DFT results

| Crystal | Symmetry | Theory | Cell volume per atom [Å³ per atom] | measured |
|---|---|---|---|---|
| AlB2-type ZrB2 | P6/mmm | r²SCAN | 10.3 | volume = 10.18 Å³/atom (diffraction) |
| trigonal Ge3Te2Se | No. 164 | r2SCAN+rVV10 | 24.6 | - |
| AlB2-type VB2 | No. 191 | r²SCAN | 7.8 | volume = 7.93 Å³/atom (295 K, diffraction) |
| triclinic TaNbTe4 | No. 1 | r2SCAN+rVV10 | 26.6 | - |
| monoclinic La2CrO6 | No. 15 | r2SCAN+rVV10 | 14.1 | volume = 14.26 Å³/atom (diffraction) |
| cementite (Fe3C) | - | r²SCAN | 9.6 | volume = 9.69 Å³/atom (240 K, diffraction) |
| tetragonal ZrZn2Sn | No. 131 | r²SCAN | 18.1 | - |
| rhombohedral SiTe | No. 160 | r2SCAN+rVV10 | 24.7 | - |
| Sr3Ga2O6 | R3 | r²SCAN | 16.3 | - |
| La8Ir5Ag | I-4 | r²SCAN | 26.7 | - |
| tetragonal MoZnAl2 | No. 119 | r²SCAN | 14.5 | - |
| ZrNbGa6 | P4/mmm | r²SCAN | 16.4 | - |